monoclinic Cu₂GeS₃ | PBE+D3 | formation energy: -0.33 eV/atom [observed: formation enthalpy -0.3691 eV/atom (298 K, EMF with Cu4RbCl3I2 solid electrolyte)]
pyrite-type RuS2 (space group Pa-3) | revPBE+D3 | formation energy: -0.75 eV/atom [observed: formation enthalpy -205.9 kJ/mol, or -0.7113 eV/atom (cubic, 298 K)]
L12 TmPt₃ | PBE+D3 | formation energy: -1.08 eV/atom [observed: formation enthalpy -364.4 kJ/mol (powder, direct synthesis calorimetry)]
rock salt KBr | BEEF-vdW | formation energy: -1.85 eV/atom [observed: formation enthalpy -393.9 kJ/mol, or -2.041 eV/atom (compiled standard enthalpy)]
P2 S6 Sn2 (space group Pc) | HSE06 (remark: it relaxed far from the starting structure) | formation energy: -0.38 eV/atom
InI (space group Cmcm) | B3LYP (remark: it relaxed far from the starting structure) | formation energy: -0.69 eV/atom [observed: formation enthalpy -116.3 kJ/mol, or -0.6027 eV/atom (298 K)]
delta-Y₂S₃ | optB86b-vdW | formation energy: -2.22 eV/atom [observed: formation enthalpy -1180 kJ/mol (298 K)]
I4 Te1 (space group I4₁/amd) | revPBE+D3 | formation energy: -0.09 eV/atom [observed: I4 Te1 (phase not stated): formation enthalpy -41.1 kJ/mol (298 K)]
Ti5Ge3 (space group P63/mcm) | r2SCAN+D4 | formation energy: -0.77 eV/atom [observed: formation enthalpy -558 kJ/mol (give or take 0.052, by the third law with an estimated entropy, at 298 K, by Knudsen effusion mass spectrometry)]
scheelite-type NaIO₄ | r2SCAN+D4 | formation energy: -0.73 eV/atom [observed: formation enthalpy -429.3 kJ/mol (298.15 K)]
M-fergusonite SmNbO₄ | r2SCAN+D3 | formation energy: -3.46 eV/atom
Cu3PS4 (space group Pmn21) | PBEsol | formation energy: -0.33 eV/atom
Ir1 S2 (space group Pnma) | PBEsol | formation energy: -0.51 eV/atom [observed: formation enthalpy -33 kcal/mol (298 K)]
TbPO4 (space group I41/amd) | vdW-DF-cx | formation energy: -3.14 eV/atom [observed: formation enthalpy -1969 kJ/mol, or -3.401 eV/atom (powder, 298.15 K, oxide-melt solution calorimetry)]
zircon-type HoPO₄ | optB86b-vdW | formation energy: -3.20 eV/atom [observed: formation enthalpy -1972 kJ/mol (powder, 298.15 K, oxide-melt solution calorimetry)]
alpha-AgGaO₂ | r2SCAN0 | formation energy: -1.44 eV/atom
Cs3Bi2Br9 (space group P-3m1) | r2SCAN+rVV10, corrected for spin-orbit coupling | formation energy: -1.37 eV/atom
Cs2 Hg1 S8 Sn3 (space group P2₁2₁2₁) | optB86b-vdW | formation energy: -0.66 eV/atom
orthorhombic AgNbO₃ (space group Pbcm) | PBEsol | formation energy: -1.88 eV/atom
O18 Pb2 Se5 V3 (space group Pnma) | r2SCANh | formation energy: -1.52 eV/atom
filled skutterudite PrFe₄P₁₂ | r2SCAN | formation energy: -0.54 eV/atom
orthorhombic TbMnO₃ | PBE+D3 | formation energy: -2.72 eV/atom
Ba3NiTa2O9 (space group P-3m1) | r2SCAN0 | formation energy: -3.18 eV/atom
demicheleite-(Cl) (BiSCl) (space group Pnma) | HSEsol | formation energy: -0.70 eV/atom [observed: formation enthalpy -208 kJ/mol (give or take 0.023, at 298 K, from decomposition pressures)]